{"compound": "HfIn2MgO6", "space_group": "R3, rhombohedral", "method": "DFT-PBEsol", "G_VRH [GPa]": 68.73, "Hill-averaged Young's modulus [GPa]": 180.3, "single-crystal elastic constant C11 [GPa]": 277.7, "single-crystal elastic constant C12 [GPa]": 136.3, "single-crystal elastic constant C13 [GPa]": 101.2, "single-crystal elastic constant C33 [GPa]": 220.6}
{"compound": "CsGeSbI6", "space_group": "P312, trigonal", "system": "at 4 gigapascals", "method": "DFT-HSE06", "a-axis length [Å]": 7.572, "c-axis length [Å]": 7.206, "theoretical density [g cm⁻³]": 5.053, "mean nearest-neighbour (NN) spacing [Å]": 2.986, "d_min(Sb–first shell) [Å]": 2.960, "largest Sb–ligand distance in the first coordination shell [Å]": 2.960}
{"compound": "ilmenite-type lithium metaniobate", "space_group": "R-3, rhombohedral", "system": "+2% (11-20) biaxial strain, out-of-plane dimension fixed", "method": "CHGNet 0.3.0 (machine-learned potential)", "lowest Γ-point phonon frequency excluding acoustic modes (imaginary reported as negative) [1/cm]": 22.30}
{"compound": "lead tetroxide (Pb3O4)", "space_group": "Pbam, orthorhombic", "system": "+3% uniaxial deformation along [010]", "method": "DFT-PBEsol", "strain-induced change in total energy [meV per atom]": 3.450, "σ_uniaxial (tensile > 0) [GPa]": 2.137}
{"compound": "PtIrRuV", "space_group": "Pmmm, orthorhombic", "method": "DFT-r2SCAN", "E_form [eV atom⁻¹]": -0.44}
{"compound": "L12 InNi3", "method": "PET-OMat-S (machine-learned potential)", "remark": "without LO-TO splitting", "highest Γ-point phonon frequency [1/cm]": 246}
{"compound": "ZrTl2Cl4IBr", "space_group": "Cm, monoclinic", "system": "+4.5% (001) biaxial strain, out-of-plane dimension fixed", "method": "DFT-PBEsol", "strain-induced change in total energy [meV per atom]": 10.33, "average in-plane stress (tensile positive) [GPa]": 0.995}
{"compound": "SrGa2Se2Te2", "space_group": "Cccm", "method": "DFT-PBEsol", "Debye temperature derived from elastic moduli [K]": 198.3}
{"compound": "PbSi4GeC4", "space_group": "Cm, monoclinic", "method": "DFT-r2SCAN", "lowest Γ-point phonon frequency excluding acoustic modes (imaginary reported as negative) [1/cm]": 89.04}
{"compound": "Zr2TiHfN4", "space_group": "P3m1", "method": "vdW-DF3-opt2", "E_form [eV atom⁻¹]": -1.89}
{"compound": "zinc blende ZnS", "system": "biaxial ε_∥ = -3%, (111) plane", "method": "PET-MAD-S 1.6 (machine-learned potential)", "V/N [Å³/atom]": 18.8, "expt.": "unstrained ZnS (F-43m): volume 20.51 Å³/atom (diffraction)"}
{"compound": "Hg3MgSeTe2S", "space_group": "Pm, monoclinic", "method": "r2SCAN+rVV10", "E_form [eV atom⁻¹]": -0.42}
{"compound": "MgZnSSe", "space_group": "R3m", "method": "DFT-PBEsol", "E_form [eV atom⁻¹]": -1.03}
{"compound": "AcSCl", "space_group": "F-43m, cubic", "system": "biaxial ε_∥ = +0.5%, (111) plane", "method": "DFT-r2SCAN", "remark": "without LO-TO splitting", "highest Γ-point phonon frequency [1/cm]": 220}
{"compound": "IrLaGe", "space_group": "P-6m2, hexagonal", "method": "DFT-HSE06", "density of states within about 0.2 eV of the Fermi energy [states/eV per atom]": 0.840, "average Fermi velocity [10⁵ m/s]": 3.893}
{"compound": "BaSeCl", "space_group": "Immm, orthorhombic", "method": "SevenNet-0 (machine-learned potential)", "remark": "doubtful: the cell is unstable against strain in DFT", "compression modulus [GPa]": 25}